Computed values

| Crystal | Space group | Case | Method | Remark | Result | measured |
|---|---|---|---|---|---|---|
| cubic vacancy-ordered double perovskite rubidium hexaiodotellurate | - | - | optB86b-vdW | - | cell length a 11.569 Å | - |
| Sm4GaSbS9 | Aea2, No. 41 | - | rVV10 | - | E_form -1.63 eV per atom | - |
| tantalum tetrachloride | C2/m, No. 12 | - | PBE0 | - | calculated smallest valence-to-conduction band separation at the same k-point 3.04 eV | - |
| BaSm2ZnO5 | Pnma, No. 62 | - | revPBE+D3 | 4f levels left out | calculated smallest valence-to-conduction band separation at the same k-point 3.10 eV | - |
| thorium oxysulfide | P4/nmm, No. 129 | based on the r2SCAN crystal structure | G0W0 from PBE | - | calculated smallest valence-to-conduction band separation at the same k-point 2.50 eV | band gap 2.22 eV (single crystal, single-crystal optical absorption) |
| lithium azide | C2/m, No. 12 | - | r²SCAN0, Reuss's bound, as under hydrostatic pressure | - | bulk modulus B 36 GPa | bulk modulus 19.1 GPa (equation of state) |
| rock-salt EuS | Fm-3m | - | PBE+D3 | - | net magnetic moment μ 3.48 μB per atom | saturation moment per atom 3.5 μB (fcc) |
| defect chalcopyrite mercury gallium selenide | - | - | r²SCAN | - | calculated smallest valence-to-conduction band separation at the same k-point 1.40 eV | smallest direct gap 1.95 eV (thiogallate, 300 K, optical) |
| CsCeCdSe3 | Cmcm, No. 63 | - | r²SCAN0 | - | calculated E_g 4.06 eV | band gap 2.4 eV (orthorhombic) |
| trigonal antimony triiodide | - | - | SCAN | - | E_form -0.34 eV per atom | formation enthalpy -100 kJ/mol, or -0.26 eV per atom (at 298 K) |
| carlinite (thallium(I) sulfide) | - | - | revPBE | - | E_form -0.38 eV per atom | Tl2S (R-3): formation enthalpy -22.7 kcal/mol (298 K) |
| NbMn2 | P63/mmc | - | PET-OMat (a learned potential that was trained on PBE), at its own relaxed structure and not DFT's | - | E_form -0.14 eV per atom | formation enthalpy -45.2 kJ/mol (at 298 K, by drop calorimetry) |
| TiCoSn | F-43m | - | PBE0 | - | mean atomic volume 17.9 Å³ per atom | volume 17.97 Å³/atom (diffraction) |
| HfAu2 | I4/mmm, No. 139 | - | GGA-PBE | - | cell length a 3.579 Å; cell parameter along the c axis 8.787 Å | a = 3.52 Å (MoSi2 type) |
| tongbaite (chrome carbide) | - | - | revPBE | - | spin moment per Cr atom 0.00 Bohr magnetons; spin moment per C atom 0.00 Bohr magnetons | - |
| barium zinc pyrophosphate | P-1, No. 2 | - | r²SCAN0 | - | cell length a 5.290 Å; unit cell dimension b 7.332 Å; cell parameter along the c axis 7.561 Å; α 102.57 degrees; lattice parameter β 92.44 degrees; lattice angle γ 94.20 degrees | - |
| La10OSe14 | I41/acd | - | GGA-PBE | - | mean atomic volume 27.1 Å³ per atom | volume 26.52 Å³/atom (153 K, diffraction) |
| kotoite (magnesium orthoborate) | - | - | BLYP | of the electrons alone, at long wavelengths | refr. index 1.68; birefringence magnitude 0.0289 | refractive index 1.6527 (orthorhombic, at 589 nm, least principal value) |
| RbCoF3 | Pm-3m | - | revTPSS | - | spin moment per Co atom 2.57 Bohr magnetons | RbCoF3 (phase not stated): ordered moment 3 μB (for Co, 4.2 K) |
| cryolite (sodium hexafluoroaluminate) | - | - | r²SCAN | - | mean atomic volume 11.4 Å³ per atom | volume 11.72 Å³/atom (diffraction) |
| Sc5Ga3 | P63/mcm, No. 193 | - | r²SCAN | - | mean atomic volume 21.0 Å³ per atom | - |
| EuCdGeSe4 | Ama2, No. 40 | - | r²SCANh | - | cell length a 10.805 Å; unit cell dimension b 10.701 Å; cell parameter along the c axis 6.707 Å | a = 10.752, b = 10.627, c = 6.674 Å (293 K, X-ray diffraction, on the paper's own axes) |
| MnIrSn | F-43m, No. 216 | - | r²SCAN+D4 | - | cell length a 6.118 Å | a = 6.182 Å (diffraction) |
| Bi3(TeO6)(BO3) | P63, No. 173 | - | revPBE+D3 | - | E_form -1.43 eV per atom | - |